{"formula": "LaAuGe", "sg": "P6₃mc", "xc": "DFT-PBE", "remark": "doubtful", "near-Fermi-level density of states (DOS, window half-width ≈ 0.2 eV) [states/eV per atom]": 0.180}
{"formula": "AlN", "case": "external pressure of 3 GPa", "xc": "PBE0@PBE", "theoretical minimum direct energy gap [eV]": 6.314, "expt.": "AlN (wurtzite, P63mc) at ambient pressure: band gap 6.2 eV (298 K)"}
{"formula": "rock-salt KCl", "sg": "Fm-3m", "xc": "DFT-PBEsol", "reciprocal of the direction-averaged inverse hole effective mass [m0]": 1.588, "arithmetic mean of the Voigt and Reuss shear moduli [GPa]": 10.00, "VRH-averaged elastic modulus E [GPa]": 25.46, "C11 [GPa]": 43.67, "C12 [GPa]": 6.14, "C44 [GPa]": 6.38, "expt.": "shear modulus 9.4 GPa (sylvite, single crystal, 298 K), Young's modulus 24.25 GPa (NaCl structure, polycrystal, 298 K, Voigt-Reuss-Hill average of single-crystal constants, from single-crystal elastic constants), C11 40.8 GPa (295 K), C12 6.9 GPa (cubic, single crystal, 298 K, adiabatic), C44 6.25 GPa (single crystal, 293 K, ultrasonic)"}
{"formula": "rock-salt AgBr", "sg": "Fm-3m", "xc": "DFT-PBE", "volume [Å^3/atom]": 24.9, "expt.": "volume 24.04 Å³/atom (diffraction)"}
{"formula": "ZrV₃", "sg": "Fm3̄m", "xc": "DFT-PBEsol", "volume [Å^3/atom]": 15.0}
{"formula": "Ti₂InB", "sg": "P6₃/mmc", "xc": "DFT-PBEsol", "lowest zone-center optical phonon frequency (negative if imaginary) [cm^-1]": 62.87, "phonon-limited in-plane resistivity ρab at 300 K [μΩ·cm]": 16.05, "ρph(300 K) along c [μΩ·cm]": 76.59, "electron-phonon coupling parameter": 0.339, "electronic MFP λe (T = 300 K) [nm]": 5.897}
{"formula": "AlB2-type TiB₂", "sg": "P6/mmm", "xc": "DFT-PBEsol", "C33 [GPa]": 473.8, "C44 [GPa]": 275.2, "isotropic Poisson ratio (VRH)": 0.121, "polycrystalline P-wave velocity [km s⁻¹]": 11.67, "speed of sound (shear waves, polycrystal) [km s⁻¹]": 7.665, "Debye temperature ΘD from the average sound velocity [K]": 1231, "expt.": "C33 432 GPa (single crystal, dynamic resonance), C44 262.6 GPa (single crystal, 300 K), Poisson's ratio 0.11 (AlB2 type), longitudinal speed of sound 11.3 km/s (ceramic, average over several tests, plate impact tests), transverse speed of sound 7300 m/s (ceramic, about 1% porous, ultrasonic), Debye temperature 807 K (calorimetric, low temperature, acoustic modes only convention, low-temperature heat capacity)"}
{"formula": "GaBPSb", "sg": "P3m1", "case": "+1.5% isotropic strain within the (0001) plane", "xc": "DFT-r2SCAN", "theoretical band gap Eg [eV]": 0.86}
{"formula": "Ti₄CN₂", "sg": "I4/mmm", "xc": "PET-MAD-S 1.6 (machine-learned potential)", "lowest zone-center optical phonon frequency (negative if imaginary) [cm^-1]": 233.9}
{"formula": "InAs", "xc": "DFT-PBE", "volume [Å^3/atom]": 29.5, "expt.": "volume 27.79 Å³/atom (diffraction)"}
{"formula": "Si", "xc": "modified Tersoff (force field)", "volume [Å^3/atom]": 20.1, "expt.": "volume 20.02 Å³/atom (diffraction)"}
{"formula": "C15 CaIr₂", "sg": "Fd3̄m", "xc": "DFT-r2SCAN", "near-Fermi-level density of states (DOS, window half-width ≈ 0.2 eV) [states/eV per atom]": 0.890}
{"formula": "NbMo", "sg": "Pm-3m", "xc": "DFT (LDA)", "near-Fermi-level density of states (DOS, window half-width ≈ 0.2 eV) [states/eV per atom]": 0.565, "mean Fermi speed [10⁵ m/s]": 8.795, "arithmetic mean of the Voigt and Reuss shear moduli [GPa]": 90.22, "VRH-averaged elastic modulus E [GPa]": 240.8, "isotropic Poisson ratio (VRH)": 0.334, "polycrystalline P-wave velocity [km s⁻¹]": 6.066}
{"formula": "hexagonal MoP", "case": "ε_[11̄00] = +1.5%, uniaxial", "xc": "DFT-r2SCAN", "electron-phonon coupling parameter": 0.280, "electronic MFP λe (T = 300 K) [nm]": 10.27}
{"formula": "InP", "case": "external pressure of 2 GPa", "xc": "WC", "theoretical minimum direct energy gap [eV]": 0.702, "expt.": "InP (F-43m) at ambient pressure: band gap 1.41 eV"}
{"formula": "LaB₆", "sg": "Pm3̄m", "case": "external pressure of 10 GPa", "xc": "PW91", "near-Fermi-level density of states (DOS, window half-width ≈ 0.2 eV) [states/eV per atom]": 0.122}
{"formula": "L21 ScAg₂In", "xc": "DFT-PBEsol", "near-Fermi-level density of states (DOS, window half-width ≈ 0.2 eV) [states/eV per atom]": 0.390, "mean Fermi speed [10⁵ m/s]": 6.204, "arithmetic mean of the Voigt and Reuss shear moduli [GPa]": 30.11, "VRH-averaged elastic modulus E [GPa]": 82.10, "C11 [GPa]": 110.5, "C12 [GPa]": 94.66}
{"formula": "vacancy-ordered double perovskite Cs2PtBr6", "sg": "Fm-3m", "xc": "DFT-r2SCAN", "volume [Å^3/atom]": 35.0}
{"formula": "TiMoSi", "sg": "P3m1", "xc": "DFT-PBEsol", "lowest zone-center optical phonon frequency (negative if imaginary) [cm^-1]": 146.6}
{"formula": "Heusler ZrCu₂Al", "sg": "Fm3̄m", "xc": "DFT (LDA)", "near-Fermi-level density of states (DOS, window half-width ≈ 0.2 eV) [states/eV per atom]": 0.309, "mean Fermi speed [10⁵ m/s]": 7.184}
{"formula": "Hf2TiSi3", "sg": "P-3m1", "xc": "DFT-PBEsol", "compression modulus [GPa]": 122}
{"formula": "Nb₂TiC₃", "sg": "Immm", "xc": "DFT (LDA)", "near-Fermi-level density of states (DOS, window half-width ≈ 0.2 eV) [states/eV per atom]": 0.323}
{"formula": "2H-Ge", "case": "2H diamond input geometry", "xc": "DFT-PBEsol", "volume [Å^3/atom]": 22.8, "expt.": "Ge (Fd-3m): volume 22.64 Å³/atom (298 K, diffraction)"}
{"formula": "Ti", "sg": "Fm-3m", "case": "at 12 GPa", "xc": "MEAM (force field)", "volume [Å^3/atom]": 16.1, "expt.": "Ti (P63/mmc) at ambient pressure: volume 17.66 Å³/atom (diffraction)"}